Calculated properties

According to r2SCAN, MgZnLa2Sn2 (Immm) has a density of states within about 0.2 eV of the Fermi level of 0.459 states/eV per atom, a shear modulus (Hill average) of 34.11 GPa, a Young's modulus (Hill average) of 84.79 GPa, a Poisson's ratio (Hill average) of 0.243, a longitudinal speed of sound in a polycrystal of 4.073 km/s and a transverse speed of sound in a polycrystal of 2.374 km/s. At the LAK level, CuRh5Al9 (R3) (at 9 GPa) shows a density of states within about 0.4 eV of the Fermi level of 0.393 states/eV per atom. According to r2SCAN+rVV10, BaSrTl$_{4}$Se$_{4}$ (P2/m) has a density of 6.980 g/cm³, a mean distance to the nearest neighbour of 3.071 Å, a lattice constant a of 7.772 Å, a lattice constant b of 4.480 Å, a lattice constant c of 9.636 Å and a β of the conventional cell of 105.6 °. At the HSE06+D3 level, N (P21) (at 1 GPa) shows a theoretical band gap of 9.17 eV. Measurements on N2 (Pa-3) find an optical gap of 8.5 eV (film, 6 K, VUV absorption). According to AM05, Mg$_{2}$Sc$_{6}$O (Fm$\bar{3}$m) (-3.6% isotropic strain within the (001) plane) has a density of states within about 0.2 eV of the Fermi level of 1.186 states/eV per atom. At the SevenNet-0 (machine-learned potential) level, CrCu3Al2 (Cmmm) shows a lowest optical phonon at the zone centre (negative if imaginary) of 113.1 cm⁻¹. At the r2SCAN-L level, VCrMnGe (F$\bar{4}$3m) (-3.6% [110] uniaxial strain, lateral dimensions fixed) (remark: doubtful) shows a theoretical band gap of 0.00 eV. According to HSE06, MgCd2Hg2Te5 (I-4m2) (+2% uniaxial strain along [001]) has a lattice constant a of 4.596 Å, a lattice constant c of 33.30 Å, a density of 6.083 g/cm³, a mean distance to the nearest neighbour of 2.832 Å, a shortest distance from Te to its first shell of neighbours of 2.805 Å and a longest distance from Te to its first shell of neighbours of 2.850 Å.